KCuZrS3 (space group Cmcm, orthorhombic) ((100) plane strained biaxially by +2%) was studied in LDA, where its atomic volume equals 20.5 A^3/atom. Au2Ta2P3Cl3 (space group Amm2, orthorhombic) was studied in WC, where its atomic volume equals 18.5 A^3/atom. HfS2 (space group Fm-3m, cubic) was studied in PET-OMat-S (machine-learned potential), where its atomic volume equals 20.2 A^3/atom. rock-salt SrS (space group Fm-3m) (+1% uniaxial strain along [001]) was studied in PBEsol, where its atomic volume equals 26.8 A^3/atom. Experimentally, unstrained SrS (Fm-3m) has a volume of 27.26 Å³/atom (diffraction). ordered GeS0.125Se0.875 (space group Pm, monoclinic) (-2.4% [010] uniaxial strain) was studied in rev-vdW-DF2, where its atomic volume equals 23.2 A^3/atom. LuSiGeNbO8 (space group I-4m2, tetragonal) (P = 2 GPa) was studied in PET-OMAD-S (machine-learned potential), where its atomic volume equals 11.2 A^3/atom. Within PET-OMAD-S (machine-learned potential), In2BPSb2 (space group P3m1, trigonal) is found to have an atomic volume of 25.5 A^3/atom. GeSb2Te4 (space group I-4m2, tetragonal) (P = 1 GPa) was studied in MACE-MPA-0 (machine-learned potential), where its atomic volume equals 31.3 A^3/atom.